Simulation summary

[DFT-PBEsol] BaZnTe2O7 (Ama2): theoretical band gap = 1.81 eV
[r2SCAN+D3(BJ)-ATM+SOC] SrScAlTeSe3 (Aem2): theoretical band gap = 2.31 eV
[rev-vdW-DF2] LaZrBi (P4/nmm): N(E) within ~0.4 eV of EF = 0.984 states/eV per atom
[DFT-r2SCAN] ZrNbGe2Sb2 (P4mm): lowest ω_opt(Γ) (< 0 if imaginary) = 98.56 cm^-1
[DFT-HSE06] TlCdRhI6 (P312) (remark: without LO-TO splitting): highest-frequency Γ mode without LO–TO splitting = 206 cm^-1
[vdW-DF-cx] Sc2IrAg (Fm-3m): volume = 17.6 Å³ per atom
[optB88-vdW] Pt2SSe2Te (P3m1) (remark: without LO-TO splitting): highest-frequency Γ mode without LO–TO splitting = 296 cm^-1
[SevenNet-0 (machine-learned potential)] Mg2TiPb (C2/m): volume = 21.4 Å³ per atom
[LAK] NbVCN (P-6m2): N(E) within ~0.2 eV of EF = 0.434 states/eV per atom, spin polarization P close to the Fermi level = 7.94 %, maximum atom-resolved spin moment = 0.982 μ_B
[HISS+SOC] Ca2PtAuP2 (P-6m2), +3% biaxial strain in the (001) plane: theoretical band gap = 0.00 eV
[r2SCAN+D3(BJ)] HfPt3S8 (P-3m1), +3% (0001) biaxial strain: lattice strain Δd/d0 of the (0001) planes = -4.040 %
[revTPSS] Ca2Pd3Al (R-3m): N(E) within ~0.2 eV of EF = 0.401 states/eV per atom
[PBEsol+DMFT] TiNbCr4 (F-43m): highest long-lived on-site d-electron moment in the paramagnetic (PM) phase = 0.163 μ_B, highest instantaneous on-site magnetic moment of the d electrons = 1.995 μ_B, quasiparticle mass renormalization = 1.238
[DFT-r2SCAN] ZnHgTe2 (P3m1), +3% (11-20) biaxial strain: strain energy = 13.64 meV per atom, mean in-plane stress (negative in compression) = 2.203 GPa
[DFT-r2SCAN] CuAl3P2Se2 (P-4m2), -1% biaxial strain in the (001) plane: volume = 20.9 Å³ per atom
[DFT-r2SCAN] InAl2As3 (Imm2), -3.6% biaxial strain in (001), no Poisson relaxation (remark: without LO-TO splitting): highest-frequency Γ mode without LO–TO splitting = 395 cm^-1
[SOGGA] Ag2RbPS4 (I-42m): lowest ω_opt(Γ) (< 0 if imaginary) = 25.70 cm^-1, orientationally averaged electronic relative permittivity εr,∞ = 6.373, long-wavelength refractive index n∞ averaged over polarisation directions = 2.525, birefringence n∥ − n⊥ relative to the optic axis = -0.166
[DFT-PBEsol] TiTaCN (P31m): volume = 11.1 Å³ per atom
[DFT-PBEsol] hexagonal NbB2, -0.8% (10-10) biaxial strain: volume = 9.0 Å³ per atom
[Stillinger-Weber (force field)] Zn2SeTe (P3m1): bulk modulus B0 = 72 GPa
[DFT-HSE06] wurtzite InAs (P6_3mc), -1% [11-20] uniaxial strain: volume = 28.3 Å³ per atom [observed: unstrained InAs (F-43m): volume = 27.79 Å³/atom (diffraction)]
[rev-vdW-DF2] Hf2TiSe3Te3 (P3m1), under an applied pressure of 0.5 GPa: theoretical band gap = 0.00 eV
[DFT-PBEsol] Sc2Co2MnRuGe4 (C222) (remark: not the ground state; without LO-TO splitting): highest-frequency Γ mode without LO–TO splitting = 340 cm^-1
[vdW-DF-cx] Al3N2P (P31m): theoretical band gap = 1.37 eV